[optB88-vdW] tetragonal TiRhAg2Al8 (P422, tetragonal), in the TiRhCu2Al8 lattice: calculated band gap = 0.00 eV
[N12-SX] tetragonal Cu2GaScS4 (I-42m, tetragonal), in the Cu2GaAlS4 lattice: calculated band gap = 2.27 eV
[r2SCAN] tetragonal ZrZnSn2 (P4/mmm, tetragonal), in the ZrZnAl2 lattice: calculated band gap = 0.00 eV
[MN12-SX] HfAuIn (F-43m): calculated band gap = 0.84 eV
[r2SCAN] cubic Au7Co (Fm-3m, cubic) (remark: not the ground state): calculated band gap = 0.00 eV
[HSE06] hexagonal KAlO2 (potassium aluminate) (P63/mmc, hexagonal): calculated band gap = 6.33 eV
[HISS] tetragonal Mg5Y3 (I4/mmm, tetragonal): calculated band gap = 0.00 eV
[PBEsol] orthorhombic Pt2Al (Cmc21, orthorhombic), in the Ni2Al lattice: calculated band gap = 0.00 eV
[TASK] tetragonal ordered AlP0.4Sb0.6 (I-4m2, tetragonal): calculated band gap = 1.62 eV
[HSE06] monoclinic RhPt2Al2 (C2/m, monoclinic): calculated band gap = 0.00 eV
[HSE06+D3(BJ)] trigonal TiMo3S4Te4 (P3m1, trigonal), uniaxial strain ∥ [11-20]: +1%, transverse dimensions constant: calculated band gap = 0.00 eV
[HSE06+D3(BJ)] monoclinic Bi2S2Te (C2/m, monoclinic), uniaxial [100] strain of -1.5%: calculated band gap = 1.62 eV
[HSE06] tetragonal AcAgOSe (P4/nmm, tetragonal), +1.5% biaxial (110) strain at constant perpendicular cell length: calculated band gap = 1.89 eV
[PBEsol+DMFT] Mn2FeAl3 (P4/mmm), +2.25% shear strain between [001] and [110]: calculated band gap = 0.00 eV
[PBE0] hexagonal Al4SiC4 (P63mc, hexagonal), uniaxial [1-100] strain of +3%: calculated band gap = 2.42 eV; vs observed: unstrained Al4SiC4 (hexagonal, P63mc): band gap = 2.4 eV (single crystal, UV-Vis-NIR transmittance)
[HISS] monoclinic Al2Se3 (aluminium selenide) (Cc, monoclinic), biaxially strained by +1% in the (001) plane: calculated band gap = 3.44 eV; vs observed: unstrained Al2Se3 (α, monoclinic, Cc): band gap = 3.1 eV
[HISS] tetragonal Ba2EuCaMg2 (I4/mmm, tetragonal) (remark: not the ground state): calculated band gap = 0.00 eV
[r²SCANh+SOC] monoclinic In2SnI4 (C2/m, monoclinic), P = 1.5 GPa: calculated band gap = 1.10 eV
[DD-PBE0] monoclinic AlB3N4 (Pm, monoclinic), uniaxial [001] strain of -0.5%: calculated band gap = 4.45 eV
[RS-DDH] trigonal AgSnGaF6 (P3, trigonal), biaxially strained by -1.5% in the (0001) plane: calculated band gap = 6.31 eV
[LDA] tetragonal Cs2KZrOH5 (I4mm, tetragonal), uniaxial [100] strain of +1%: calculated band gap = 1.51 eV
[HSE06] orthorhombic ordered YAs0.25Sb0.75 (Cmmm, orthorhombic): calculated band gap = 0.00 eV
[HSE06] hexagonal Nb5Zn (P-62m, hexagonal), in the Zr5Zn lattice: calculated band gap = 0.00 eV
[GLLB-SC] HfTeS4 (C2/m): calculated band gap = 1.76 eV